Simulation summary

With DFT-PBEsol, we obtain for rhombohedral KRb₂InCl₆ (R3̄) (cell parameters taken from Cs₂KInCl₆) (remark: without LO-TO splitting) a highest optical phonon frequency at Γ of 265 cm^-1.
With PET-OMat-S (machine-learned potential), we obtain for LaPd4Au (Cmmm) (remark: without LO-TO splitting) a highest optical phonon frequency at Γ of 240 cm^-1.
With DFT-PBEsol, we obtain for rhombohedral Y₆BiO₁₂ (R3̄) ((112̄0)-plane biaxial strain: -4.5%) (remark: without LO-TO splitting) a highest optical phonon frequency at Γ of 671 cm^-1.
With DFT (LDA), we obtain for SiSSe (C2/m) (at 3 GPa) (remark: doubtful: it relaxed to a cell whose proportions differ from the given one's by over 8%; without LO-TO splitting) a highest optical phonon frequency at Γ of 580 cm^-1.
Calculations on tetragonal Ni₃CuAl₂ (P4/mmm) with DFT-HSE06 (remark: without LO-TO splitting) yield a highest optical phonon frequency at Γ of 361 cm^-1.
Calculations on rhombohedral InGa₃N₄ (R3m) with DFT-PBEsol (remark: without LO-TO splitting) yield a highest optical phonon frequency at Γ of 709 cm^-1.
Calculations on orthorhombic Pb₃HgSeTe₃ (Amm2) with PET-MAD-S 1.6 (machine-learned potential) (remark: without LO-TO splitting) yield a highest optical phonon frequency at Γ of 139 cm^-1.
With PET-OMat-S+D3(BJ) (machine-learned potential), we obtain for SeOF2 (P1) (remark: without LO-TO splitting) a highest optical phonon frequency at Γ of 959 cm^-1.
Calculations on tetragonal TiPd₂ (I4/mmm) with N12 (remark: without LO-TO splitting) yield a highest optical phonon frequency at Γ of 205 cm^-1.
With DFT-HSE06, we obtain for rhombohedral potassium acid fluoride (R3̄m) (remark: without LO-TO splitting) a highest optical phonon frequency at Γ of 1464 cm^-1. In the lab, KHF2 (I4/mcm) shows a highest zone-centre phonon of 1450 cm⁻¹ (infrared absorption between 90 and 293 K).
With DFT-r2SCAN, we obtain for tetragonal ZrNbMn₂ (P4/mmm) (remark: without LO-TO splitting) a highest optical phonon frequency at Γ of 262 cm^-1.
Calculations on orthorhombic carbon diselenide (Cmce) (at 4.5 GPa) with rVV10 (remark: without LO-TO splitting) yield a highest optical phonon frequency at Γ of 1228 cm^-1.